DFT results

| Compound | Space group | Case | Functional | Remark | Result | experiment |
|---|---|---|---|---|---|---|
| rock salt LaS | - | -1% biaxial strain in the (001) plane | PBE | without LO-TO splitting | highest zone-center phonon 266 cm-1 | - |
| CoBC | P-6m2, no. 187 | at 1.5 GPa | WC | - | density of states within about 0.2 eV of the Fermi level 1.026 states/eV per atom; mean Fermi velocity 1.927 10⁵ m/s; spin polarisation near the Fermi level -86.00 %; largest spin moment on one atom 1.540 μB | - |
| CaMnBi2 | I-4m2, no. 119 | +4.5% uniaxial strain along [100] | PBE | - | magnetic moment 0.0 μB/atom | - |
| LiNiAl2 | Fm-3m | at 4 GPa | PBE | - | volume 12 Å³/atom | - |
| BaSrZrNbO6 | F-43m, no. 216 | - | PBEsol | - | formation energy -3.2 eV/atom | - |
| PbSe | - | nanosheet | PET-OMat-S (machine-learned potential) | without LO-TO splitting | highest zone-center phonon 164 cm-1 | - |
| Zn2SiO4 | I4/mmm, no. 139 | - | HSE06@PBE | - | theoretical smallest direct gap 3.782 eV | Zn2SiO4 (willemite, R-3): band gap 5.4 eV |
| B3PAsSb | P3m1, no. 156 | - | AM05 | - | electron effective mass 0.33 m_e | - |
| LiTaS3 | Amm2, no. 38 | - | PW91 | doubtful: it includes the strain energy of another functional's geometry | formation energy -0.8 eV/atom | - |
| PbGeBi2 | P3m1, no. 156 | - | LDA | - | theoretical band gap 0.0 eV | - |
| NiCu3 | Cmmm, no. 65 | +1.2% biaxial strain in the (100) plane | PBEsol | - | volume 11 Å³/atom | - |
| InGa2AlSb4 | R3m | -1.5% biaxial strain in the (0001) plane | r2SCAN | - | lattice constant a 4.353 Å; lattice constant c 43.72 Å; density 5.334 g/cm³; mean distance to the nearest neighbour 2.672 Å; shortest distance from Al to its first shell of neighbours 2.661 Å; longest distance from Al to its first shell of neighbours 2.666 Å | - |
| ordered Sr0.5Ba0.5TiO3 | P4/mmm, no. 123 | on the lattice of SrBaHf2O6 | GW (G₀W₀@PBE) | - | theoretical band gap 2.4 eV | Sr0.5Ba0.5TiO3 (alloy, Pm-3m): optical gap 3.2 eV (film, spin-coated at 8000 rpm on Si, annealed at 850 C, Tauc plot from reflectance) |
| nickeline (NiAs) | - | - | LDA | - | density of states within about 0.2 eV of the Fermi level 0.601 states/eV per atom | - |
| WMoO6 | - | sheet, +1.6% biaxial strain in its plane | HSE06@PBE | - | theoretical smallest direct gap 4.127 eV | - |
| Pt3GeSi | Cmcm, no. 63 | -2% biaxial strain in the (001) plane | MACE-MPA-0 (machine-learned potential) | - | energy relative to the unstrained cell 8.484 meV/atom; mean in-plane stress, positive in tension -4.230 GPa | - |
| ordered NaBiS1.5Se0.5 | Imm2, no. 44 | -3.6% uniaxial strain along [010], other dimensions held | HSE06@PBE | - | theoretical band gap 0.9 eV | - |
| RhSi | P21/c, no. 14 | -1% biaxial strain in the (100) plane | PET-OMAD-S (machine-learned potential) | - | energy relative to the unstrained cell 3.223 meV/atom; mean in-plane stress, positive in tension -3.984 GPa | - |
| YHg | Pm-3m | - | vdW-DF-cx | - | volume 24 Å³/atom | volume 24.96 Å³/atom (diffraction) |
| TiBrCl | Fddd, no. 70 | - | PET-OMat-S (machine-learned potential) | - | formation energy -1.1 eV/atom | - |
| RuCo2NiSi8 | Pmmm, no. 47 | +2.4% shear strain between [010] and [100] | r2SCAN | - | density of states within about 0.4 eV of the Fermi level 0.310 states/eV per atom | - |
| InGaSSe | - | sheet, +0.5% biaxial strain in its plane | LDA | doubtful | electron affinity 4.6 eV | - |
| ordered In0.375Ga0.625Te0.375Se0.625 | P3m1, no. 156 | -3% biaxial strain in the (0001) plane | PET-OMat-S+D3(BJ) (machine-learned potential) | - | volume 27 Å³/atom | - |
| Al2SeS | R3m | - | vdW-DF-cx | - | formation energy -0.8 eV/atom | - |
| TiRuNiGa | P4mm, no. 99 | - | LAK | doubtful | mean Fermi velocity 4.209 10⁵ m/s | - |
| cubic Cu3N | - | -3.6% uniaxial strain along [001], other dimensions held | PET-MAD-S 1.6 (machine-learned potential) | - | lowest optical phonon at the zone centre (negative if imaginary) 62.88 cm⁻¹ | - |
| SnMgS2 | P4mm, no. 99 | - | rev-vdW-DF2 | - | hole mass (harmonic mean over directions) 0.730 m_e | - |
| ordered In0.75Ga0.25As | R3m, no. 160 | on the lattice of In3GaSb4 | r2SCAN | - | mean distance to the nearest neighbour 2.757 Å; mean distance from the As site to its 4 nearest neighbours 2.797 Å | - |
| Na6CS | R-3m, no. 166 | - | PBEsol | - | volume 19 Å³/atom | - |
| Ti2TaNbN4 | P2/m | at 8 GPa | PBEsol | - | density of states within about 0.2 eV of the Fermi level 0.424 states/eV per atom | - |
| GaAlNP | Pmm2, no. 25 | - | PBE | - | longest distance from N to its first shell of neighbours 2.091 Å | - |
| Fe2Pd3CuC | Fd-3m, no. 227 | - | PBE | - | volume 13 Å³/atom | - |